DFT results

At the AM05 level, Bi2Ca4O2Pb (Pmm2, #25) (remark: doubtful) shows a hole effective mass (harmonic mean over directions) of 0.150 m_e.
At the MS-B86bl level, GaHgMn2 (P4/mmm, #123) (remark: doubtful: it includes the strain energy of another functional's geometry) shows a heat of formation of 0.04 eV atom⁻¹.
At the r²SCAN+SOC level, Ag2Pd3 (P4/mmm, #123) ((001)-plane biaxial strain: -1%) shows a computed electronic band gap of 0.00 eV.
At the DFT (r2SCAN) level, CoCuIrRh (P3m1, #156) (spin-parallel state) shows a net magnetization of 0.83 μ_B/atom.
At the DFT (LDA) level, CsCl-type CsBr (Pm-3m) (-2.4% biaxial strain in the (110) plane) shows an electron band mass of 0.50 m_e.
At the HISS level, urea (CH4N2O) (P-421m) (at 2 GPa) shows an electron band mass of 0.80 m_e.
According to r²SCAN+rVV10, Nb3S5Se3Sn (P3m1, #156) has a heat of formation of -0.94 eV atom⁻¹.
At the rVV10 level, C24H20O4 (P2_1/c, #14) (remark: without LO-TO splitting) shows a highest optical phonon frequency at Γ of 3175 1/cm.
Measurements on unstrained C5H4N2O2 (P21/m) find a volume of 10.17 Å³/atom (293 K, diffraction). According to r²SCAN+D3(BJ)-ATM, C5H4N2O2 (P2_1/m, #11) (uniaxially strained by -2% along [010]) has an atomic volume of 9.4 Å³/atom.
At the DFT (r2SCAN) level, aluminum tetraoxycarbide (Al4CO4) (Cmc2_1, #36) (shear strain of +4.5% between the [010] and [100] directions) shows a computed electronic band gap of 4.29 eV.
At the SCAN level, CoFeZr2 (P4/mmm, #123) shows a net magnetization of 0.33 μ_B/atom.
According to mBEEF, SnPtO4 (Cmmm) (-1.5% biaxial strain in the (100) plane) has an atomic volume of 11.2 Å³/atom.
According to DFT (LDA), Ti2Ta2Nb2C3 (C2/m) (+1.5% uniaxial strain along [100]) has a D(E) averaged from about 0.2 eV below to about 0.2 eV above EF of 0.668 states/eV per atom.
According to PBEsol+DMFT, IrRhZnAl (P42/mmc) has a highest long-lived on-site d-electron moment in the paramagnetic (PM) phase of 0.000 Bohr magnetons, a largest equal-time local magnetic moment of any d shell of 1.100 Bohr magnetons and a quasiparticle mass renormalisation of 1.042.
At the M08-SO level, As2Ba2Hg (Cmc2_1, #36) ((001)-plane biaxial strain: -0.8%) shows a computed electronic band gap of 1.76 eV.
According to DFT (r2SCAN), Ca2O8Si3 (C2/m, #12) ((001)-plane biaxial strain: +0.5%) has an atomic volume of 10.5 Å³/atom.
At the PET-MAD-S 1.6 (machine-learned potential) level, Mo3NbTa2 (R-3m, #166) shows a compression modulus of 181 GPa.
According to mBEEF, ScAgSe2 (P-3m1) (+2.25% biaxial strain in the (10-10) plane, other dimensions held) has a hole effective mass (harmonic mean over directions) of 0.359 m_e, an energy difference ΔE with respect to the unstrained lattice of 5.565 meV atom⁻¹ and a mean in-plane stress (negative in compression) of 2.474 GPa.
At the DFT (r2SCAN) level, C9H8INO2S (P-1, #2) shows a computed Eg^dir of 3.127 eV.
According to HSE06+BSE, AgLi5S4 (C2/m, #12) has a median optical transition energy of 2.288 eV.
According to DFT (r2SCAN), BiCr7O12 (C2/m, #12) has a net magnetization of 1.05 μ_B/atom.
At the DFT (r2SCAN) level, Pb2S3TeZn2 (Amm2, #38) (at p = 3 GPa) shows an atomic volume of 26.2 Å³/atom.
According to PET-OMAD-S (machine-learned potential), AlAs10GaIn8 (Cm, #8) (uniaxially strained by -1% along [010]) has an energy difference ΔE with respect to the unstrained lattice of 0.577 meV atom⁻¹ and a uniaxial stress σ (positive in tension) of -0.713 GPa.
According to DFT (LDA), AgGaNiSc (F-43m, #216) has a D(E) averaged from about 0.2 eV below to about 0.2 eV above EF of 0.601 states/eV per atom and a Fermi velocity averaged over the Fermi surface of 4.474 10⁵ m/s.
According to rVV10, VSn4S10 (P-3m1) (on the lattice of VSn4Se10) has a net magnetization of 0.07 μ_B/atom.
At the DFT (LDA) level, CuPt (Cmmm, #65) (remark: doubtful: it includes the strain energy of another functional's geometry) shows a total-energy difference E − E_Pmmn of -19.81 meV atom⁻¹.
Experimentally, SiO2 (amorphous, silica glass) has a refractive index of 1.459 (fibre). Experimentally, SiO2 (phase not stated) has an electronic permittivity of 2.3 (square of refractive index). According to DFT (PBEsol), silica (SiO2) (P2_1/c, #14) has a lowest zone-center optical phonon frequency (negative if imaginary) of 15.27 1/cm, a ⟨ε∞⟩ of 2.128 and a directionally averaged long-wavelength refractive index of 1.459.
At the DFT (PBEsol) level, Zn2PtO4 (Cmmm) (remark: doubtful) shows a static k value of 14.5.
At the PET-OMat-S (machine-learned potential) level, Al4CuNi2 (I4/mmm, #139) (remark: without LO-TO splitting) shows a highest optical phonon frequency at Γ of 305 1/cm.
According to DFT (LDA), AsMg2O6Y (R3, #146) has an electron band mass of 0.51 m_e.
According to DFT (r2SCAN), Br6Cs2Th (Fm-3m, #225) (at the lattice parameters of Cs2ThI6) has a computed electronic band gap of 4.54 eV.
According to DFT (PBEsol), As2BIn3Sb2 (P3m1, #156) has an atomic volume of 27.5 Å³/atom.